Calculated properties

Rh₄GaGe₃ [R3, #146] was studied in DFT-PBEsol, where its formation energy from the elements equals -0.59 eV atom⁻¹.
Ag15P4S16Cl3 [I-43d] (+3% biaxial strain in the (110) plane) was studied in r2SCANh, where its calculated direct gap E_g,dir equals 2.375 eV.
Within DFT (LDA), Mg4IrPtIn2 [P-6m2] is found to have a formation energy from the elements of -0.46 eV atom⁻¹.
Mo₂CrTaN₄ [P3̄m1, #164] was studied in DFT-r2SCAN, where its density equals 10.26 g/cm³, its average nearest-neighbor distance equals 2.131 Å, its length of lattice vector a equals 2.844 Å, its cell length c equals 11.12 Å and its average distance from the Ta site to its 6 nearest neighbors equals 2.249 Å.
lead hafnate [P4mm, #99] was studied in DFT (LDA), where its volume per atom equals 13.7 Å^3/atom. Measurements on PbHfO3 (Pbam) find a volume of 14.10 Å³/atom (100 K, diffraction).
Within DFT-r2SCAN, KAsN₂ [Fd3̄m, #227] is found to have a density of 3.680 g/cm³, an average nearest-neighbor distance of 2.129 Å, a length of lattice vector a of 8.004 Å and an average distance from the As site to its 4 nearest neighbors of 1.733 Å.
Within PBEsol+DMFT, Ag₄Co [Ibam, #72] (under uniaxial strain of +1.5% in the [100] direction) is found to have a maximum long-time d-shell magnetic moment in the paramagnetic phase of 1.407 μB, a largest instantaneous d-shell magnetic moment of 1.742 μB and a quasiparticle mass enhancement of 5.041.
AgAu₄Sn [F4̄3m, #216] was studied in SevenNet-l3i5 (machine-learned potential), where its formation energy from the elements equals 0.00 eV atom⁻¹.
Co₂FeAl [Fm3̄m, #225] (+2.4% (110) biaxial strain, out-of-plane dimension fixed) was studied in PET-OMat-S (machine-learned potential), where its E(ε) − E(0) equals 18.54 meV per atom and its mean in-plane normal stress in the tension-positive convention equals 10.11 GPa.
ErNiAs [F4̄3m, #216] was studied in PET-OMat-S (machine-learned potential), where its VRH shear modulus G equals 64.25 GPa, its VRH Young's modulus equals 161.9 GPa, its elastic stiffness c11 equals 211.6 GPa, its elastic stiffness c12 equals 62.87 GPa, its elastic stiffness c44 equals 58.26 GPa and its Poisson's ratio (Voigt–Reuss–Hill average) equals 0.260.
ramsdellite titanium dioxide (-1% biaxial strain parallel to (100)) was studied in GFN1-xTB (tight binding), where its volume per atom equals 9.7 Å^3/atom. Experimentally, unstrained TiO2 (Pnma) has a volume of 11.43 Å³/atom (diffraction).
Within rMS-RPBEl, PdNiInSb [P4mm, #99] is found to have a calculated band gap of 0.00 eV.
NaLiTa2S4 [P-3m1] was studied in r2SCAN+D3(BJ) (remark: without LO-TO splitting), where its highest Γ-point phonon frequency equals 447 1/cm.
Within HSE06+D3, tungsten sulfoselenide [C2/m, #12] is found to have a length of lattice vector a of 26.36 Å, a b lattice parameter of 3.203 Å, a cell length c of 5.547 Å, a density of 8.554 g/cm³ and an average nearest-neighbor distance of 2.434 Å.
YRh₂B₂C [I4/mmm, #139] (at 5 gigapascals) was studied in DFT-r2SCAN (remark: without LO-TO splitting), where its highest Γ-point phonon frequency equals 1306 1/cm.
Within revTPSS, InB₄N₃P₂ [R3m, #160] is found to have a D(E) averaged from about 0.2 eV below to about 0.2 eV above E_F of 0.085 states/eV per atom.
Within r2SCAN+rVV10, Mn4FeRu3Ni4Ga4 [P-43m] is found to have a magnetic moment of 1.03 Bohr magnetons per atom.
CrCd₃ [Pm3̄m, #221] was studied in DFT-PBEsol (remark: not the ground state), where its magnetic moment equals 0.93 Bohr magnetons per atom.
Within DFT-r2SCAN, ScSeS [P1̄, #2] is found to have a polycrystalline transverse sound velocity of 2.847 km s⁻¹ and a Debye temperature from elastic wave velocities of 338.9 K.
ordered ScTe₀.₇₅Se₀.₂₅ [Fm3̄m, #225] was studied in PET-MAD-S 1.6 (machine-learned potential) (remark: doubtful), where its volume per atom equals 24.3 Å^3/atom.
Within HSE06+BSE, NaScTe₂ [R3̄m, #166] is found to have a median optical excitation energy of 3.758 eV.
LaNi4Ag [F-43m] (on the lattice of LaPt4Ag) was studied in DFT-PBEsol, where its magnetic moment equals 0.22 Bohr magnetons per atom.
Within DFT-PBEsol, Pt₃Mn₄Cu [I4/mmm, #139] (at 15 gigapascals) (remark: doubtful) is found to have a magnetic moment of 1.17 Bohr magnetons per atom.
Within DFT-r2SCAN, Fe₅Pb [P3̄m1, #164] (with the lattice vectors of Fe₅Ge) is found to have a magnetic moment of 2.07 Bohr magnetons per atom.
Within DFT-PBEsol, Zr₃IrCoNiAl₃ [P6̄, #174] (+1.2% biaxial strain parallel to (0001)) is found to have a volume per atom of 16.1 Å^3/atom.
Co8P8Te5Se3 [P1] was studied in DFT-r2SCAN (remark: doubtful: the cell isn't fully relaxed), where its m_e* equals 1.31 m_e.
Within EAM (force field), FePd₈Cu₂ [C2/m, #12] is found to have a volume per atom of 14.0 Å^3/atom.
Within DFT-HSE06, RaAg₂SiS₄ [I222, #23] is found to have a length of lattice vector a of 6.631 Å, a b lattice parameter of 7.092 Å, a cell length c of 8.240 Å, a density of 5.126 g/cm³, an average nearest-neighbor distance of 2.370 Å and a d_min(Ag–first shell) of 2.484 Å.
WZrSe4 [Cmm2] was studied in r2SCAN+rVV10, where its D(E) averaged from about 0.2 eV below to about 0.2 eV above E_F equals 0.440 states/eV per atom.
Within DFT-r2SCAN, L12 TiPt₃ (+1% [001] uniaxial strain, lateral dimensions fixed) is found to have an average nearest-neighbor distance of 2.772 Å, a d_min(Ti–first shell) of 2.772 Å and a longest Ti–neighbour distance in the first coordination sphere of 2.786 Å.
C4H4TlI3N2 [P-1] (+1.5% uniaxial strain along [010]) was studied in HSE06+D3(BJ), where its volume per atom equals 20.2 Å^3/atom.
Lu₆Zn₄CdSi [Cmmm, #65] was studied in DFT-PBEsol, where its formation energy from the elements equals -0.38 eV atom⁻¹.